Computed values

wurtzite ZnTe (No. 186); MACE-MPA-0 (machine-learned potential); V/N 29.9 A^3/atom; vs experiment: volume 27.59 Å³/atom (diffraction)